{"formula": "Co5Ni7", "sg": "Cmmm", "xc": "r2SCAN meta-GGA", "calculated band gap [eV]": 0.00}
{"formula": "B₅GeSi", "sg": "P2₁/c", "xc": "r2SCAN meta-GGA", "formation energy from the elements [eV per atom]": 0.01}
{"formula": "C₃CuNb₄Sb", "sg": "P3m1", "xc": "r2SCAN meta-GGA", "ρ [g/cc]": 7.93, "cohesive energy per atom [eV per atom]": 6.53, "DOS(E_F) [per eV per atom]": 0.679}
{"formula": "GeNiP", "sg": "P2₁/c", "xc": "r2SCAN meta-GGA", "compression modulus [GPa]": 132}
{"formula": "AuGe₄Pt₃ScTi₃", "sg": "Pmm2", "xc": "r2SCAN meta-GGA", "ρ [g/cc]": 9.61, "signed distance to the hull of all other phases (positive above) [meV/atom]": 32, "cohesive energy per atom [eV per atom]": 5.40}
{"formula": "GdCu8Cd3GaGe3Te4Se12", "sg": "Pm", "xc": "r²SCAN+rVV10", "formation energy from the elements [eV per atom]": -0.45}
{"formula": "InAlTiGeO6", "sg": "C2", "xc": "r2SCAN meta-GGA", "modulus of rigidity (G) [GPa]": 16, "Young modulus [GPa]": 37}
{"formula": "Co₂Ga₄Ni₅Sb₄", "sg": "R3̄m", "xc": "r²SCAN+rVV10", "modulus of rigidity (G) [GPa]": 68, "Young modulus [GPa]": 177}
{"formula": "MgNi2O3", "sg": "P4/mmm", "case": "neutral Ni vacancy", "xc": "r²SCAN+U", "total magnetic moment change ΔM upon vacancy formation [Bohr magnetons]": 0.00}
{"formula": "Al35Si2P35", "sg": "P3m1", "xc": "the study of doping limits (r²SCAN, against HSE06's band edges)", "Fermi-level limit for hole doping, measured upward from the top of the valence band [eV]": 1.10, "E_CBM − E_pin for n-type doping [eV]": 0.37, "minimum of the electron and hole doping limits [eV]": 0.37}
{"formula": "(100)-oriented Cr₅O₁₂ surface", "sg": "Pbcn", "case": "on: cation", "xc": "r²SCAN+U", "energy of adsorption of H₂O at a metal or metalloid ion site [eV]": -1.59, "energy of adsorption of NH₃ at a metal or metalloid ion site [eV]": -2.06, "relative energy of adsorption ΔE_ad(H₂O) − ΔE_ad(NH₃) at a surface metal or metalloid ion [eV]": 0.47}
{"formula": "CsCu4P2", "sg": "R-3m", "xc": "r2SCAN meta-GGA", "formation energy from the elements [eV per atom]": -0.24}
{"formula": "Cs₇Pd₁₂S₁₆", "sg": "Pmm2", "xc": "r2SCAN meta-GGA", "mean atomic volume [Å^3/atom]": 27.7}
{"formula": "AsCu₂KS₄", "sg": "P3₁21", "xc": "HSE06 hybrid DFT", "formation energy from the elements [eV per atom]": -0.51}
{"formula": "(010)-oriented Ni₄PbTa surface", "sg": "Cmcm", "xc": "r2SCAN meta-GGA", "remark": "on (010), next to Pb", "DFT-r2SCAN reaction barrier for H₂S dissociation from the adsorbed molecular precursor [eV]": 1.46, "r2SCAN H₂S(g) dissociative chemisorption barrier [eV]": 1.34, "r2SCAN final-state (FS) energy of H₂S split into neighbouring adsorbates [eV]": 1.28, "DFT-r2SCAN transition-state energy for bond cleavage in H₂S [eV]": 1.34}
{"formula": "F₂Zr", "sg": "P6₃/mmc", "xc": "HSE06+D3", "calculated smallest direct gap [eV]": 3.01, "calculated fundamental gap including spin–orbit effects [eV]": 2.41, "ρ [g/cc]": 5.37, "signed distance to the hull of all other phases (positive above) [meV/atom]": 286}
{"formula": "(101)-oriented In₂Pt₂Sc surface", "sg": "Pmmn", "xc": "the study of adsorption in HSE06+D4 (starting from r²SCAN's structures)", "ΔE_ads of H (HSE06-D4) [eV]": -0.60, "ΔE_ads of S (HSE06-D4) [eV]": -2.03, "ΔE_H* − ΔE_S* at the HSE06-D4 level [eV]": 1.43}
{"formula": "Mo₂Nb₂RuTe₄", "sg": "P4/m", "xc": "r2SCAN meta-GGA", "calculated band gap [eV]": 0.00}
{"formula": "Au₄Ti₅", "sg": "C2/m", "xc": "r2SCAN meta-GGA", "remark": "the magnetic order is undecided", "net magnetization [μ_B/atom]": 0.00}
{"formula": "VIn15P16", "sg": "I-43m", "xc": "r²SCAN+rVV10", "compression modulus [GPa]": 72}
{"formula": "(101̄0)-oriented wurtzite GaP surface", "sg": "P6₃mc", "xc": "r2SCAN meta-GGA", "remark": "on (10−10), nearest to Ga and P", "r2SCAN H₂(g) dissociative chemisorption barrier [eV]": 0.79, "r2SCAN final-state (FS) energy of H₂ split into neighbouring adsorbates [eV]": -0.21, "DFT-r2SCAN transition-state energy for bond cleavage in H₂ [eV]": 0.79}
{"formula": "ZrFeGe2", "sg": "Pbam", "case": "(010) surface", "xc": "r2SCAN meta-GGA", "workfunction [eV]": 3.57}
{"formula": "BaKMoO₆Sc", "sg": "F4̄3m", "xc": "HSEsol", "calculated band gap [eV]": 3.06}
{"formula": "PdSn₂", "sg": "Pa3̄", "xc": "r2SCAN meta-GGA", "formation energy from the elements [eV per atom]": -0.21, "expt.": "PdSn2 (I41/acd): formation enthalpy -150 kJ/mol (at 300 K, by direct drop calorimetry)"}